{"compound": "ScSbS", "space_group": "P4/nmm, No. 129", "method": "GGA-PBEsol", "mean density of states in a window of roughly ±0.2 eV centred on E_F [states/eV per atom]": 0.370, "G_Hill [GPa]": 45.77, "Young's modulus E in the Hill approximation [GPa]": 111.8, "elastic stiffness coefficient c11 [GPa]": 164.7, "elastic stiffness coefficient c12 [GPa]": 48.64, "elastic stiffness coefficient c13 [GPa]": 18.81}
{"compound": "ZrTiFeAl3", "space_group": "R3m, No. 160", "method": "GGA-PBEsol", "mean density of states in a window of roughly ±0.2 eV centred on E_F [states/eV per atom]": 1.054, "spin polarisation in the vicinity of the Fermi level [%]": -5.03, "G_Hill [GPa]": 86.25, "Young's modulus E in the Hill approximation [GPa]": 211.1, "elastic stiffness coefficient c11 [GPa]": 239.1, "elastic stiffness coefficient c12 [GPa]": 65.07}
{"compound": "SrZnAsH", "space_group": "P3m1, No. 156", "method": "LDA", "harmonic mean of the directional hole effective masses [m₀]": 0.316}
{"compound": "Zr3Co", "space_group": "Cmcm", "system": "+2.25% shear strain between [010] and [001]", "method": "HSE03", "computed bandgap energy [eV]": 0.00}
{"compound": "V4WRu", "space_group": "P4/mmm, No. 123", "method": "GGA-PBEsol", "elastic stiffness coefficient c33 [GPa]": 423.4, "elastic stiffness coefficient c44 [GPa]": 74.37, "intraband plasma frequency ω_p (isotropic average) [eV]": 5.921, "Drude plasma frequency for light polarized in the basal plane [eV]": 6.346, "unscreened plasma frequency along c [eV]": 4.961, "ρ × λ (directional average) [10⁻¹⁶ Ω m²]": 8.959}
{"compound": "BaLaCu2As2", "space_group": "P-3m1, No. 164", "method": "SCAN", "mean density of states in a window of roughly ±0.2 eV centred on E_F [states/eV per atom]": 0.511}
{"compound": "PbMgSnTe3", "space_group": "Imm2, No. 44", "method": "MACE-MPA-0 (machine-learned potential)", "frequency of the lowest Γ-point optical mode (negative values denote imaginary frequencies) [cm^-1]": -44.35}
{"compound": "YPtSb", "space_group": "F-43m", "system": "-2.25% uniaxial strain along [111]", "measured": "unstrained YPtSb (F-43m): band gap 0.16 eV (high-temperature resistivity)", "method": "GGA-PBEsol", "computed minimum vertical band gap [eV]": 0.296}